DFT results

[DFT (PBEsol)] monoclinic Nb6C5: lattice constant a = 5.450 Å, lattice constant b = 9.418 Å, lattice constant c = 5.439 Å, density = 7.799 g/cm³, mean distance to the nearest neighbour = 2.135 Å, β of the conventional cell = 109.6 ° [measured: a = 5.447, b = 9.435, c = 5.447 Å (diffraction, on the paper's own axes)]
[vdW-DF3-opt1] Te (tellurium) [P2_1, No. 4]: calculated smallest direct gap = 0.222 eV [measured: Te (P3121): band gap 0.33 eV (0 K)]
[DFT (PBEsol)] SrCoNiP2 [C2, No. 5]: volume = 16.1 Å³ per atom
[r2SCAN+rVV10] Re2O2BrCl3 [C2, No. 5]: energy of formation = -1.05 eV per atom
[rev-vdW-DF2] HfSn4S8Se2 [C2/m, No. 12], (001) biaxial strain, ε = +1.5%: volume = 24.0 Å³ per atom
[r2SCAN+rVV10] Fe4PtPd [F-43m, No. 216]: volume = 12.9 Å³ per atom
[MS-PBEl] CaAg2PbSSe3 [P1, No. 1]: density of states within about 0.2 eV of the Fermi level = 0.447 states/eV per atom
[DFT (PBEsol)] IrNiCu9Al [P3m1, No. 156]: density = 9.954 g/cm³, mean distance to the nearest neighbour = 2.444 Å, lattice constant a = 4.050 Å, lattice constant c = 9.979 Å, mean distance from the Ir site to its 14 nearest neighbours = 2.659 Å
[hybrid DFT (HSE06)] ZnIn3AsSe4 [P1, No. 1], 39% unlike-species pairs, P1 ordering: density = 5.221 g/cm³, mean distance to the nearest neighbour = 2.550 Å, lattice constant a = 7.193 Å, lattice constant b = 7.222 Å, lattice constant c = 11.00 Å
[DFT (r2SCAN)] BaRhF6 [R-3m]: density = 5.104 g/cm³, mean distance to the nearest neighbour = 2.027 Å, lattice constant a = 7.455 Å, lattice constant c = 7.183 Å, mean distance from the Rh site to its 6 nearest neighbours = 1.920 Å
[HSE12] VZnCd2Pb3 [C2/m, No. 12] (remark: not the ground state): net moment = 0.46 μB per atom
[PET-OMat-S (machine-learned potential)] Pt3Ir2Co5 [P3m1, No. 156]: energy of formation = 0.06 eV per atom
[DFT (PBEsol)] MgZnSSe [Pm], +1.6% biaxial strain in the (001) plane, other dimensions held (remark: without LO-TO splitting): top optical phonon = 337 cm⁻¹
[DFT (r2SCAN)] Y3Cu2Pd2Ga4 [Cm], +4.5% biaxial strain in the (001) plane, other dimensions held: calculated band gap = 0.00 eV
[WC] Y4SnSbS2 [P2/m, No. 10] (remark: doubtful: it includes the strain energy of another functional's geometry): energy of formation = -1.52 eV per atom
[WC] Ag2CuIn [P3m1, No. 156]: volume = 17.2 Å³ per atom
[DFT (r2SCAN)] stannite Cu2CdSnTe4, uniaxial strain ε = +3% along [100]: volume = 30.5 Å³ per atom
[hybrid DFT (HSE06)] Nb4InAlC2 [P-6m2, No. 187]: calculated band gap = 0.00 eV
[DFT (r2SCAN)] Al4As3Sb [P-4m2]: volume = 24.4 Å³ per atom
[DD-r2SCANH] NaNCO [Cm, No. 8], fixed AgNCO cell: calculated smallest direct gap = 8.575 eV
[SevenNet-l3i5 (machine-learned potential)] Nb3Cu5 [P4/mmm, No. 123] (remark: doubtful: it relaxed to a cell whose proportions differ from the given one's by over 8%): lowest optical phonon at the zone centre (negative if imaginary) = 60.81 cm⁻¹
[r2SCANh] MgC2 (magnesium acetylide) [P4_2/mnm, No. 136], (100) biaxial strain, ε = +3%: calculated smallest direct gap = 3.945 eV
[hybrid DFT (HSE06)] Fe5Pb [P4/mmm, No. 123], spin polarization neglected: calculated band gap = 0.00 eV
[PET-MAD-S 1.6 (machine-learned potential)] Mg2PbH6 [P-31m, No. 162]: volume = 12.6 Å³ per atom